Q: What does DFT-r2SCAN give for trirutile-type Bi2MgO6 (remark: doubtful: the gap is so narrow that the bands may be crossed or inverted)?
A: The calculated smallest direct gap is 0.035 eV.
Experiment gives Bi2MgO6 (P42/mnm) an optical gap of 1.8 eV (at an unstated temperature, on a degenerate n-type polycrystal).